tantalum dioxide fluoride (TaO2F) [Pmma, orthorhombic] was studied in r2SCAN+rVV10, where its density ρ equals 6.48 g/cm^3 and its energy of cohesion equals 6.99 eV atom⁻¹.

Within r2SCAN+rVV10, Cs2AuI7 [I4/mmm] is found to have a volume per atom of 45.9 Å^3/atom.

Within r²SCAN, La3Pt2 [R-3, rhombohedral] is found to have an E_form of -1.05 eV atom⁻¹.

Within r²SCAN, La2RhAs2 [P63/mmc] is found to have a K_0 of 92 GPa.

rubidium fluoroborate (RbBF4) [I-42m, tetragonal] was studied in r²SCAN, where its computed bandgap equals 8.45 eV.

Within r²SCAN, TiVMoB7 [R-3m, rhombohedral] is found to have a volume per atom of 8.2 Å^3/atom.

trifluorosilane (SiHF3) [R3m, rhombohedral] was studied in r2SCAN+D4, where its E_latt equals 36.3 kJ mol⁻¹ and its crystal lattice energy with the vdW correction omitted equals 21.1 kJ mol⁻¹.

SrLa2Al2O7 [I4mm, tetragonal] was studied in r2SCANh, where its magnetic moment equals 0.00 μ_B/atom.

PbAu2Cl4 [P-1, triclinic] was studied in HSE06, where its computed bandgap equals 2.69 eV.

Within r²SCAN, TiNiPd2 [Cmcm, orthorhombic] (NSP calculation) is found to have a G of 67 GPa and a Young's modulus E of 182 GPa.

Ca2CdAs2 [Cmc21] was studied in r2SCAN with spin-orbit coupling, where its CBM Rashba splitting parameter calculated with r²SCAN equals 0.02 eV Å and its valley splitting at the valence band maximum (r2SCAN) equals 0.000 meV.

Within PBE, cesium sodium iron chloride double perovskite is found to have a volume per atom of 29.2 Å^3/atom. Experiment gives it a volume of 27.64 Å³/atom (300 K, diffraction).

Within r2SCAN+rVV10, sodium hexathiohypodiphosphate (Na4P2S6) [C2/m, monoclinic] is found to have an energy to release solid elemental sulfur of 1.11 eV per S atom and a mass of sulfur liberated in step 1 relative to initial sample mass of 38.4 %.

CdTeO3 [R-3] was studied in r2SCAN+rVV10, where its density ρ equals 5.87 g/cm^3, its ΔE vs. competing phases equals 71 meV/atom and its energy of cohesion equals 3.70 eV atom⁻¹. Experimentally, CdTeO3 (cubic) has a density of 5.99 g/cm³.

AcAlCl6 [C2, monoclinic] was studied in DD-r2SCANH with spin-orbit coupling, where its DD-r2SCANH minimum direct gap minus fundamental gap equals 0.10 eV.

C14 Laves phase NbFe2 [P63/mmc] was studied in r²SCAN, where its largest atom-resolved magnetic moment equals 2.61 μ_B, its saturation magnetic polarisation J_s equals 1.26 T, its modulus of the electron spin polarization P(E_F) equals 44 % and its min(E_non-FM) − E_FM equals 25 meV per magnetic atom.